Simulation summary

Q: What does PBEsol give for Cu3 In1 (Pm-3m, cubic) (remark: without LO-TO splitting)?
A: The top optical phonon is 211 cm-1.

Q: What does HSEsol give for Au1 Cl1 Li2 (Fm-3m, cubic) (remark: without LO-TO splitting)?
A: The top optical phonon is 238 cm-1.

Q: What does r²SCAN give for Au1 Cl1 O2 Sr2 (R-3m, rhombohedral) (using the Sr2AuO2Br cell parameters) (remark: without LO-TO splitting)?
A: The top optical phonon is 581 cm-1.

Q: What does PBEsol give for K1 S1 Tl1 (P3m1, trigonal) (remark: without LO-TO splitting)?
A: The top optical phonon is 215 cm-1.

Q: What does MACE-MPA-0+D3(BJ) (machine-learned potential) give for Ba3 In4 O9 (R3, rhombohedral) (remark: without LO-TO splitting)?
A: The top optical phonon is 626 cm-1.

Task: estimate the r²SCAN result for La4 N2 S3 (C2/c, monoclinic) (under uniaxial strain of -3% in the [010] direction) (remark: without LO-TO splitting).
Answer: top optical phonon 542 cm-1

Q: What does r²SCAN give for Ga2 S2 Te1 (I41md, tetragonal) (under biaxial strain of -0.75% in the (110) plane) (remark: without LO-TO splitting)?
A: The top optical phonon is 388 cm-1.

Task: estimate the PET-MAD-S 1.6 (machine-learned potential) result for La1 O3 Sc1 (P-6m2, hexagonal) (using the LaYO3 cell parameters) (remark: without LO-TO splitting).
Answer: top optical phonon 604 cm-1

Task: estimate the PBEsol result for defect chalcopyrite MnGa2Se4 (under biaxial strain of -1.2% in the (001) plane) (remark: without LO-TO splitting).
Answer: top optical phonon 249 cm-1
Experiment gives unstrained MnGa2Se4 (I-4) a highest zone-centre phonon of 255.3 cm⁻¹ (single crystal, 295 K, polarised Raman).

Q: What does rVV10 give for Ga4 S3 Te1 (P3m1, trigonal) (under biaxial strain of -2.25% in the (0001) plane) (remark: without LO-TO splitting)?
A: The top optical phonon is 331 cm-1.

Q: What does PET-OMAD-S+D3(BJ) (machine-learned potential) give for Hf1 S1 Se1 (P3m1, trigonal) (remark: without LO-TO splitting)?
A: The top optical phonon is 327 cm-1.

Q: What does r²SCAN give for gamma-MoC (P-6m2) (+3% biaxial strain in the (10-10) plane) (remark: without LO-TO splitting)?
A: The top optical phonon is 562 cm-1.

Task: estimate the PBEsol result for Ir1 Ni1 W2 (Pmm2, orthorhombic) (under uniaxial strain of -3% in the [100] direction) (remark: without LO-TO splitting).
Answer: top optical phonon 230 cm-1

Task: estimate the PBEsol result for Pb3 Se3 Sn1 Te1 (R3m, rhombohedral) (remark: without LO-TO splitting).
Answer: top optical phonon 149 cm-1

Q: What does PBEsol give for davemaoite (CaSiO3) (Pm-3m, cubic) (under uniaxial strain of +2% in the [001] direction) (remark: without LO-TO splitting)?
A: The top optical phonon is 753 cm-1.

Q: What does r²SCAN give for Ca1 Sc1 Zn4 (Pmmm, orthorhombic) (under biaxial strain of -1% in the (001) plane) (remark: without LO-TO splitting)?
A: The top optical phonon is 241 cm-1.

Q: What does LDA give for ilmenite-type CaSnO3 (remark: without LO-TO splitting)?
A: The top optical phonon is 612 cm-1.

Task: estimate the HISS result for Al1 Co1 Ir1 Zr1 (F-43m, cubic) (remark: without LO-TO splitting).
Answer: top optical phonon 284 cm-1

Task: estimate the HSE06 result for CdY2Ag (P4/mmm) (+1.2% biaxial strain in the (001) plane) (remark: without LO-TO splitting).
Answer: top optical phonon 148 cm-1

Task: estimate the HSE06 result for Ba2MgN6C6O6 (R-3) (remark: without LO-TO splitting).
Answer: top optical phonon 1608 cm-1

Task: estimate the HISS result for As1 Na1 Te2 Zr2 (R-3m, rhombohedral) (remark: without LO-TO splitting).
Answer: top optical phonon 261 cm-1

Task: estimate the PBEsol result for Mg3Cu2In (P4/mmm) (on the lattice of Mg3Au2In) (remark: without LO-TO splitting).
Answer: top optical phonon 267 cm-1

Q: What does PBEsol give for Al1 B3 N4 (P-4m2, tetragonal) (under uniaxial strain of +3% in the [110] direction) (remark: without LO-TO splitting)?
A: The top optical phonon is 1142 cm-1.

Q: What does LDA+SOC give for beta-Sn (remark: without LO-TO splitting)?
A: The top optical phonon is 135 cm-1.
Measurements on it find a highest zone-centre phonon of 125.1 cm⁻¹ (beta-Sn, body-centred tetragonal, 300 K, Raman scattering).